## CrB3 in No. 166
DFT (PBEsol) results
volume: 8 Å³ per atom

## CuAu2Sn4 in No. 166
optPBE-vdW results
theoretical VBM–CBM gap: 0.0 eV

## C4H5N3Se5 in P-1
rVV10 results
remark: doubtful: the cell isn't fully relaxed
theoretical VBM–CBM gap: 0.8 eV

## Fe8GaC4 in No. 87, lattice fixed to that of Fe8GaN4
DFT (PBEsol) results
magnetic moment per atom: 0.7 μB/atom

## MgCu2SiSe4 in I-42m
OFR2 results
hole conductivity effective mass (directional harmonic mean): 0.385 m0

## SbGaS2Se in No. 8
HSE12 results
theoretical VBM–CBM gap: 1.9 eV

## Ge2Si5C in No. 156
DFT-LDA results
density of states N(E) averaged over approximately EF ± 0.2 eV: 0.116 states/eV per atom

## CaPtFeGe2 in No. 119, lattice fixed to that of CaCuFeGe2
DFT (r2SCAN) results
density of states N(E) averaged over approximately EF ± 0.2 eV: 0.377 states/eV per atom

## Mo3B4 in Immm
MACE-MPA-0 (machine-learned potential) results
frequency of the lowest Γ-point optical mode (negative values denote imaginary frequencies): 138.6 cm⁻¹

## CsCl-type calcium selenide
LDA+SOC results
theoretical VBM–CBM gap: 0.6 eV
measured: CaSe (Fm-3m): band gap 3.85 eV

## CsLi3Ta4O12 in No. 204
hybrid DFT (HSE06) results
theoretical minimum vertical band gap: 3.834 eV
median optical transition energy: 7.866 eV

## Sr2CaNAs in No. 74
DFT (PBEsol) results
enthalpy of formation: -1.0 eV/atom

## CaBaP2Te3Se3 in P1
DFT-LDA results
remark: doubtful: it relaxed to a cell whose proportions differ from the given one's by over 8%
enthalpy of formation: -0.8 eV/atom

## HfPtSe4 in P1
rev-vdW-DF2 results
CBM effective mass: 0.67 m0

## WCo2Pt in No. 119, magnetic ordering: ferromagnetic
DFT (PBEsol) results
theoretical VBM–CBM gap: 0.0 eV

## C5FeO5 in C2/c, at 2 GPa
r2SCAN+D3(BJ) results
volume: 13 Å³ per atom
measured: C5FeO5 (C2/c) at ambient pressure: volume 16.01 Å³/atom (diffraction)

## Ni7Co in No. 166
hybrid DFT (HSE06) results
remark: doubtful
enthalpy of formation: 0.0 eV/atom

## La2NiLiSi4 in No. 38
DFT (r2SCAN) results
enthalpy of formation: -0.7 eV/atom

## MnSb4Se7 in C2/m, spins parallel
DFT-LDA results
volume: 25 Å³ per atom

## CdZn in Pm-3m
TM results
volume: 17 Å³ per atom

## Ti3Ru in P4/mmm
vdW-DF results
density of states N(E) averaged over approximately EF ± 0.2 eV: 1.270 states/eV per atom
average Fermi velocity: 2.762 10⁵ m/s

## CsLiHgTe2 in I-4m2
DFT-LDA results
remark: without LO-TO splitting
ω_max(Γ): 276 cm⁻¹

## RbMg2Zn2Bi3 in No. 166
DFT (PBEsol) results
enthalpy of formation: -0.2 eV/atom

## La2TbAg in No. 44
HSE03 results
remark: not the ground state
theoretical VBM–CBM gap: 0.0 eV